Computed values

In2PAs in P-4m2 | DFT-PBEsol | lattice constant a 4.226 Å | cell length c 5.963 Å | density ρ 5.233 g/cm3 | average nearest-neighbour interatomic distance 2.572 Å | shortest As–neighbor distance in the first coordination shell 2.614 Å | longest As bond length in the first coordination shell 2.614 Å
perovskite SrTaNO2 in I4/mcm | DFT-PBEsol | enthalpy of formation -2.46 eV atom⁻¹
beta-cristobalite SiO2 in I-42d, at 5 GPa | Vashishta (force field) | cell volume per atom 12.4 Å³/atom [lab value: SiO2 (P3121) at ambient pressure: volume 12.56 Å³/atom (diffraction)]
BNbC2 in R3m | revPBE | near-Fermi-level density of states (DOS, window half-width ≈ 0.2 eV) 0.085 states/eV per atom